Calculated properties

Measurements on unstrained KNbO3 (Amm2) find a static permittivity of 700 (293 K, approximate value). DFT-PBEsol gives tetragonal potassium metaniobate (-2.25% axial strain along [110] at fixed cross-section) a static k value of 555.8. PET-OMat-S (machine-learned potential) gives MoTaN2 in P-6m2 a compression modulus of 353 GPa. Experimentally, YAlO3 (Pnma) has a size of the birefringence of 0.017 (single crystal, at 589 nm). Experimentally, YAlO3 (orthorhombic distorted perovskite (Pbnm), Pnma) has an electronic permittivity of 3.7 (single crystal, along c, 300 K, spectroscopic ellipsometry). Experimentally, YAlO3 (perovskite) has a refractive index of 1.94 (emission peak 347 nm). DFT-PBEsol predicts that hexagonal yttrium monoaluminate in P6_3/mmc has a lowest zone-center optical phonon frequency (negative if imaginary) of 111.9 cm-1, an average electronic part of the relative permittivity of 3.847, a zero-frequency electronic refractive index (directional average) of 1.961 and a birefringence Δn (n_e − n_o) of -0.046. PET-MAD-S 1.6 (machine-learned potential) predicts that HfMo3N4 in P2/m has an atomic volume of 10.5 Å^3/atom. PET-OMat-S (machine-learned potential) gives GeSi11 in P-4m2 ((001)-plane biaxial strain: +3.6%) an atomic volume of 21.5 Å^3/atom. r2SCAN+rVV10 predicts that a sheet of MoReTe4 has a theoretical E_gap of 0.00 eV. MACE-MPA-0 (machine-learned potential) gives ZnCd2MgO4 in Pm a formation energy per atom of -1.64 eV per atom. In the lab, Sn (I41/amd) shows a volume of 27.06 Å³/atom (298 K, diffraction). PET-OMat-S (machine-learned potential) gives elemental tin (Sn) in Imma an atomic volume of 28.5 Å^3/atom. MACE-MPA-0 (machine-learned potential) gives Ti2FeLaO6 in I-42m (remark: without LO-TO splitting) an ω_max(Γ) of 635 cm-1. DFT-PBEsol gives ZnMgO2 in R3m ((0001)-plane biaxial strain: +2.4%, cell clamped out of plane) (remark: doubtful) an orientationally averaged effective hole mass (harmonic average) of 0.658 m0. DFT-PBE predicts that NbTiO4 in Cmmm has a formation energy per atom of -2.81 eV per atom. DFT-PBEsol predicts that chalcopyrite NaPN2 in I-42d ((001)-plane biaxial strain: -1.6%) has a total energy per atom referenced to zero strain of 3.782 meV atom⁻¹ and a mean in-plane normal stress in the tension-positive convention of -3.420 GPa.